DFT results

hexagonal LaPtSi (P-6m2) by r2SCAN => cell volume per atom 22 Å³/atom
tetragonal Li2SrTa2O7 (I4/mmm) by r2SCAN+rVV10 => cell volume per atom 12 Å³/atom; vs expt.: volume = 11.83 Å³/atom (diffraction)
ZrTi2Si6 (Cmcm) by r2SCAN => cell volume per atom 15 Å³/atom
Cs2K2BeP2 (R-3m) by r2SCAN+rVV10 => cell volume per atom 36 Å³/atom
NiBi2 (Pbcm) by PBEsol => cell volume per atom 23 Å³/atom
cubic Ba3IrBr3 (Pm-3m) by r2SCAN+rVV10 => cell volume per atom 37 Å³/atom
monoclinic Li2CuO2(O2) (C2/m) by PBE => cell volume per atom 10 Å³/atom
double perovskite La2ZnPtO6 by r2SCAN => cell volume per atom 13 Å³/atom
triclinic As5N2S8Br5 (P1) by r2SCAN+D4 => cell volume per atom 28 Å³/atom
orthorhombic CaB2C6 (Amm2) by r2SCAN => cell volume per atom 11 Å³/atom
cubic germanium tetrafluoride (I-43m) by rev-vdW-DF2 => cell volume per atom 17 Å³/atom; vs expt.: volume = 16.50 Å³/atom (diffraction)
AgP4Br (P21) by r2SCAN => cell volume per atom 23 Å³/atom
tetragonal Cu2AlBSe4 (I-4) by r2SCAN => cell volume per atom 19 Å³/atom
MnUO4 (Imma) by r2SCAN+U+rVV10 => cell volume per atom 13 Å³/atom; vs expt.: volume = 13.06 Å³/atom (diffraction)
hexagonal Be3BN3 (P63) by r2SCAN => cell volume per atom 7 Å³/atom
NaTa2W3H5 (P4/mmm) by r2SCAN => cell volume per atom 11 Å³/atom